DD-RSH-CAM run on Sc4In3N7 [Immm], neutral Sc vacancy (site 2 of 2), 28-atom cell finished: calculated widest band gap in the vicinity of the Fermi level = 1.354 eV, calculated energy gap between occupied and unoccupied states = 0.000 eV, net spin magnetic moment per cell = 3 Bohr magnetons, maximum local spin moment = 0.541 Bohr magnetons
DFT (LDA) run on BaCa2Ti2H14 [I4/mmm], neutral H vacancy (4-fold site), 38-atom cell finished: calculated widest band gap in the vicinity of the Fermi level = 1.719 eV, calculated energy gap between occupied and unoccupied states = 0.030 eV
DD-r²SCANH run on Al7P3As4 [P1, no. 1] finished: calculated widest band gap in the vicinity of the Fermi level = 2.296 eV, calculated energy gap between occupied and unoccupied states = 2.296 eV
DFT-HSE06 run on Ga4In2As5Sb [C2, no. 5] finished: calculated widest band gap in the vicinity of the Fermi level = 0.741 eV, calculated energy gap between occupied and unoccupied states = 0.741 eV
DFT-HSE06 run on LaBSiO5 [P31], neutral Cu interstitial, 24-atom cell finished: calculated widest band gap in the vicinity of the Fermi level = 2.601 eV, calculated energy gap between occupied and unoccupied states = 1.349 eV, net spin magnetic moment per cell = 1 Bohr magnetons
DFT-HSE06 run on GaAl7N4P4 [Cm], neutral P vacancy (site 4 of 4), 48-atom cell finished: calculated widest band gap in the vicinity of the Fermi level = 0.211 eV, calculated energy gap between occupied and unoccupied states = 0.211 eV, net spin magnetic moment per cell = 1 Bohr magnetons, maximum local spin moment = 0.137 Bohr magnetons
r²SCAN+rVV10 run on BiNiF5 [C2/c, no. 15], S_F (site 1 of 3), 1 of 20 replaced (remark: not the ground state) finished: calculated widest band gap in the vicinity of the Fermi level = 1.376 eV, calculated energy gap between occupied and unoccupied states = 0.413 eV
DFT-HSE06 run on Ga7P2As5 [I-4m2, no. 119] finished: calculated widest band gap in the vicinity of the Fermi level = 1.719 eV, calculated energy gap between occupied and unoccupied states = 1.719 eV
HSE06+SOC run on TlBr2I [P63/mmc, no. 194], S_I, 1 of 8 replaced (remark: doubtful: differences from other cells or methods may come from unequal k-meshes, smearings or other settings) finished: calculated widest band gap in the vicinity of the Fermi level = 1.426 eV, calculated energy gap between occupied and unoccupied states = 1.426 eV
DFT-HSE06 run on AlB5N6 [C2, no. 5], In_B (site 2 of 3), 1 of 20 replaced (remark: doubtful: the cell isn't fully relaxed) finished: calculated widest band gap in the vicinity of the Fermi level = 4.671 eV, calculated energy gap between occupied and unoccupied states = 4.671 eV
DFT-PBEsol run on Ruddlesden-Popper SnBa2O4 [I4/mmm, no. 139], Mo_Sn, 1 of 5 replaced finished: calculated widest band gap in the vicinity of the Fermi level = 2.485 eV, calculated energy gap between occupied and unoccupied states = 0.000 eV
vdW-DF-cx run on CdCN2 [R-3m, no. 166], substitutional vanadium impurity at the Cd site, with 25% vanadium (remark: doubtful) finished: calculated widest band gap in the vicinity of the Fermi level = 1.363 eV
DFT (LDA) run on LiZnPO4 [I-4] finished: calculated widest band gap in the vicinity of the Fermi level = 4.281 eV, calculated energy gap between occupied and unoccupied states = 4.281 eV
DD-r²SCANH run on Al2In3N5 [R-3m, no. 166] finished: calculated widest band gap in the vicinity of the Fermi level = 2.872 eV, calculated energy gap between occupied and unoccupied states = 2.872 eV [observed: Al0.40In0.60N (alloy, P63mc): optical gap 2.3 eV (film, 298 K, apparent gap, high residual carrier concentration, optical transmittance)]
DFT-HSE06 run on TiZrBa2O6 [P4mm, no. 99], Sb_Ti, 1 of 4 replaced finished: calculated widest band gap in the vicinity of the Fermi level = 3.071 eV, calculated energy gap between occupied and unoccupied states = 0.981 eV, net spin magnetic moment per cell = 1 Bohr magnetons, maximum local spin moment = 0.794 Bohr magnetons [observed: undoped TiZrBa2O6 (alloy, Pm-3m): band gap 3.3 eV (diffuse reflectance)]
N12-SX run on VNbO5 [P4/nmm, no. 129], neutral v_V, 28-atom host supercell finished: calculated widest band gap in the vicinity of the Fermi level = 0.849 eV, calculated energy gap between occupied and unoccupied states = 0.849 eV, net spin magnetic moment per cell = 5 Bohr magnetons, maximum local spin moment = 0.985 Bohr magnetons
DFT-HSE06 run on Gd3SbO7 [Cmcm, no. 63] finished: calculated widest band gap in the vicinity of the Fermi level = 4.513 eV, calculated energy gap between occupied and unoccupied states = 4.513 eV, maximum local spin moment = 6.944 Bohr magnetons
DFT-HSE06 run on GaInB2As4 [P1, no. 1] finished: calculated widest band gap in the vicinity of the Fermi level = 0.817 eV, calculated energy gap between occupied and unoccupied states = 0.817 eV
DFT-PBEsol run on ZnCd5Mg2S8 [Cm, no. 8], neutral V_S (site 6 of 8), 32-atom host supercell (remark: doubtful: it relaxed to a cell whose proportions differ from the given one's by over 8%) finished: calculated widest band gap in the vicinity of the Fermi level = 1.820 eV, calculated energy gap between occupied and unoccupied states = 1.820 eV
MGGAC run on delafossite CuScO2 [R-3m, no. 166] finished: calculated widest band gap in the vicinity of the Fermi level = 2.467 eV, calculated energy gap between occupied and unoccupied states = 2.467 eV [observed: optical gap 3.88 eV (3-layer polytype, powder, UV-vis absorption spectra)]
DFT-PBEsol run on Ga3AlP4 [C2221], Zn substituting for Ga (site 1 of 2), 1 in 12 finished: calculated widest band gap in the vicinity of the Fermi level = 1.438 eV, calculated energy gap between occupied and unoccupied states = 0.000 eV
LC-ωPBE run on rhombohedral AlBiO3 finished: calculated widest band gap in the vicinity of the Fermi level = 8.735 eV, calculated energy gap between occupied and unoccupied states = 8.735 eV
DFT-r2SCAN run on Li4UO5 [I4/m], P substituting for O (next to 5 Li and 1 U), 1 in 20 (remark: doubtful) finished: calculated widest band gap in the vicinity of the Fermi level = 0.799 eV
DFT-HSE06 run on enargite-type Cu3PSe4, Pb_Cu (site 1 of 2), 1 of 12 replaced finished: calculated widest band gap in the vicinity of the Fermi level = 0.564 eV, calculated energy gap between occupied and unoccupied states = 0.000 eV [observed: undoped Cu3PSe4 (Pmn21): band gap 1.35 eV (optical band gap)]
mTASK run on CuAu-ordered InCuS2 finished: calculated widest band gap in the vicinity of the Fermi level = 0.959 eV, calculated energy gap between occupied and unoccupied states = 0.959 eV [observed: InCuS2 (chalcopyrite, I-42d): band gap 1.53 eV]
PBEsol0 run on Al4Ga2P3Sb3 [P-4m2, no. 115] finished: calculated widest band gap in the vicinity of the Fermi level = 1.599 eV, calculated energy gap between occupied and unoccupied states = 1.599 eV
HSE12+SOC run on InLuO3 [Pnma, no. 62], Al_In, 1 of 8 replaced finished: calculated widest band gap in the vicinity of the Fermi level = 4.835 eV, calculated energy gap between occupied and unoccupied states = 4.835 eV
DD-PBE0 run on IrTaO4 [C2/m, no. 12], neutral Ir_Ta, 48-atom host supercell (remark: doubtful) finished: calculated widest band gap in the vicinity of the Fermi level = 0.643 eV
DFT (LDA) run on Zn3Mg2S2Te3 [Cm, no. 8], neutral V_Te (site 2 of 3), 30-atom host supercell finished: calculated widest band gap in the vicinity of the Fermi level = 0.517 eV, calculated energy gap between occupied and unoccupied states = 0.517 eV
DFT-HSE06 run on GaEu3O6 [Cmc21, no. 36] finished: calculated widest band gap in the vicinity of the Fermi level = 3.305 eV, calculated energy gap between occupied and unoccupied states = 3.305 eV, maximum local spin moment = 5.961 Bohr magnetons
DFT-HSE06 run on Ca8SrSb6 [R-3, no. 148], Se_Sb, 1 of 12 replaced finished: calculated widest band gap in the vicinity of the Fermi level = 1.170 eV, calculated energy gap between occupied and unoccupied states = 0.000 eV
r²SCANh run on Sr2AlNbO6 [Fm-3m], As substituting for Al, 1 in 4 finished: calculated widest band gap in the vicinity of the Fermi level = 2.086 eV, calculated energy gap between occupied and unoccupied states = 2.086 eV